{"formula": "AgCuPt", "sg": "F-43m", "xc": "GGA-PBEsol", "N(E) within ~0.2 eV of EF [states/eV per atom]": 0.311, "Voigt–Reuss–Hill shear modulus [GPa]": 28.49, "E_Hill [GPa]": 80.28, "elastic constant C11 [GPa]": 189.2, "elastic constant C12 [GPa]": 125.3, "elastic constant C44 [GPa]": 26.38}
{"formula": "RhAl", "sg": "P3m1", "xc": "GGA-PBE", "N(E) within ~0.2 eV of EF [states/eV per atom]": 0.728, "average Fermi velocity [10⁵ m/s]": 4.571}
{"formula": "hexagonal close-packed Zn", "xc": "WC", "N(E) within ~0.2 eV of EF [states/eV per atom]": 0.184, "average Fermi velocity [10⁵ m/s]": 14.94}
{"formula": "tetragonal W₂TaTi", "sg": "#99", "xc": "GGA-PBEsol", "N(E) within ~0.2 eV of EF [states/eV per atom]": 1.128, "average Fermi velocity [10⁵ m/s]": 4.405, "Voigt–Reuss–Hill shear modulus [GPa]": 74.76, "E_Hill [GPa]": 201.4, "elastic constant C11 [GPa]": 339.6, "elastic constant C12 [GPa]": 178.8}
{"formula": "hexagonal MgB₂", "case": "uniaxially strained by -0.5% along [112̄0]", "xc": "r²SCAN", "N(E) within ~0.2 eV of EF [states/eV per atom]": 0.217, "average Fermi velocity [10⁵ m/s]": 8.785, "isotropically averaged Drude plasma energy [eV]": 7.120, "ρ × λ (directional average) [10⁻¹⁶ Ω m²]": 9.223, "energy difference ΔE with respect to the unstrained lattice [meV per atom]": 0.291, "uniaxial tensile stress (negative in compression) [GPa]": -2.162, "experimental value": "MgB2 (P6/mmm): plasma energy 6.3 eV (roughly, along c, from the spectral weight below 1.7 eV, at room temperature, by ellipsometry and reflectivity, on a single crystal)"}
{"formula": "tetragonal RbS₂", "sg": "#139", "xc": "PBE+D3", "N(E) within ~0.2 eV of EF [states/eV per atom]": 1.314, "average Fermi velocity [10⁵ m/s]": 2.056, "elastic constant C11 [GPa]": 17.69, "elastic constant C12 [GPa]": 15.68, "elastic constant C13 [GPa]": 1.16, "elastic constant C33 [GPa]": 31.92}
{"formula": "CsCl-type RuTi", "xc": "r²SCAN", "N(E) within ~0.2 eV of EF [states/eV per atom]": 0.237, "average Fermi velocity [10⁵ m/s]": 6.653}
{"formula": "RuAl2", "sg": "P4/mmm", "xc": "r²SCAN", "N(E) within ~0.2 eV of EF [states/eV per atom]": 0.337, "average Fermi velocity [10⁵ m/s]": 8.709, "isotropically averaged Drude plasma energy [eV]": 6.533, "in-plane Drude plasma frequency [eV]": 6.970, "c-axis Drude plasma frequency [eV]": 5.558, "ρ × λ (directional average) [10⁻¹⁶ Ω m²]": 10.56}
{"formula": "tetragonal Mo₃Ti", "sg": "#123", "xc": "GGA-PBEsol", "N(E) within ~0.2 eV of EF [states/eV per atom]": 0.684, "average Fermi velocity [10⁵ m/s]": 5.916, "Voigt–Reuss–Hill shear modulus [GPa]": 94.15, "E_Hill [GPa]": 248.6, "elastic constant C11 [GPa]": 404.5, "elastic constant C12 [GPa]": 156.4}
{"formula": "beta-AlLi", "case": "uniaxially strained by -1% along [110]", "xc": "PBE+D3(BJ)", "N(E) within ~0.2 eV of EF [states/eV per atom]": 0.169, "average Fermi velocity [10⁵ m/s]": 5.437, "energy difference ΔE with respect to the unstrained lattice [meV per atom]": 0.389, "uniaxial tensile stress (negative in compression) [GPa]": -0.951}
{"formula": "V", "sg": "Im-3m", "case": "at 8 GPa", "xc": "DFT-LDA", "N(E) within ~0.2 eV of EF [states/eV per atom]": 1.611, "average Fermi velocity [10⁵ m/s]": 4.386, "isotropically averaged Drude plasma energy [eV]": 9.086, "ρ × λ (directional average) [10⁻¹⁶ Ω m²]": 3.140, "experimental value": "V (Im-3m) at ambient pressure: plasma energy 5.29 eV (from infrared Drude fit, optical)"}
{"formula": "L21 InPd₂Sc", "xc": "r²SCAN", "N(E) within ~0.2 eV of EF [states/eV per atom]": 0.465, "average Fermi velocity [10⁵ m/s]": 6.856}
{"formula": "rutile-type RuO₂", "case": "uniaxially strained by +0.5% along [110]", "xc": "GGA-PBEsol", "N(E) within ~0.2 eV of EF [states/eV per atom]": 0.572, "isotropically averaged Drude plasma energy [eV]": 3.662, "ρ × λ (directional average) [10⁻¹⁶ Ω m²]": 11.61, "energy difference ΔE with respect to the unstrained lattice [meV per atom]": 0.381, "uniaxial tensile stress (negative in compression) [GPa]": 2.232, "experimental value": "unstrained RuO2 (P42/mnm): plasma energy 5.22 eV (Drude term of Drude-Lorentz fit, bulk)"}
{"formula": "tetragonal Hf₂CN", "sg": "#123", "xc": "DFT-LDA", "N(E) within ~0.2 eV of EF [states/eV per atom]": 0.215, "average Fermi velocity [10⁵ m/s]": 9.133, "Voigt–Reuss–Hill shear modulus [GPa]": 212.2, "E_Hill [GPa]": 510.9, "elastic constant C11 [GPa]": 559.1, "elastic constant C12 [GPa]": 189.9}
{"formula": "hexagonal CuLi₂As", "sg": "#194", "xc": "DFT-LDA", "N(E) within ~0.2 eV of EF [states/eV per atom]": 0.084}
{"formula": "ω-Ti", "xc": "DFT-LDA", "N(E) within ~0.2 eV of EF [states/eV per atom]": 0.979, "average Fermi velocity [10⁵ m/s]": 2.452}
{"formula": "tetragonal Co₂RuMo", "sg": "#123", "case": "at the lattice parameters of TaRuCo₂", "xc": "r²SCAN", "N(E) within ~0.2 eV of EF [states/eV per atom]": 0.811, "average Fermi velocity [10⁵ m/s]": 3.321, "near-EF spin polarization [%]": -35.24, "maximum atom-resolved spin moment [μ_B]": 1.046}
{"formula": "rhombohedral MoTiGe", "sg": "#160", "xc": "GGA-PBEsol", "N(E) within ~0.2 eV of EF [states/eV per atom]": 0.888, "average Fermi velocity [10⁵ m/s]": 1.841, "isotropically averaged Drude plasma energy [eV]": 2.219, "in-plane Drude plasma frequency [eV]": 2.370, "c-axis Drude plasma frequency [eV]": 1.882, "ρ × λ (directional average) [10⁻¹⁶ Ω m²]": 21.77}
{"formula": "hexagonal Cu₅Ca", "sg": "#191", "case": "at the lattice parameters of SrCu₅", "xc": "GGA-PBEsol", "N(E) within ~0.2 eV of EF [states/eV per atom]": 0.413}
{"formula": "tetragonal Nb₂VCN₂", "sg": "#139", "case": "at the lattice parameters of ZrNb₂CN₂", "xc": "DFT-LDA", "N(E) within ~0.2 eV of EF [states/eV per atom]": 0.599}
{"formula": "orthorhombic Cu₃Pt", "sg": "#47", "xc": "RPBE", "N(E) within ~0.2 eV of EF [states/eV per atom]": 0.369, "average Fermi velocity [10⁵ m/s]": 6.498}
{"formula": "Cu₂Mg Laves phase", "xc": "GGA-PBE", "N(E) within ~0.2 eV of EF [states/eV per atom]": 0.416}
{"formula": "CsCl-type OsTi", "xc": "r²SCAN", "N(E) within ~0.2 eV of EF [states/eV per atom]": 0.163, "average Fermi velocity [10⁵ m/s]": 7.590}
{"formula": "tetragonal ZnPb₂Se₂Te", "sg": "#139", "xc": "SCAN", "N(E) within ~0.2 eV of EF [states/eV per atom]": 0.092}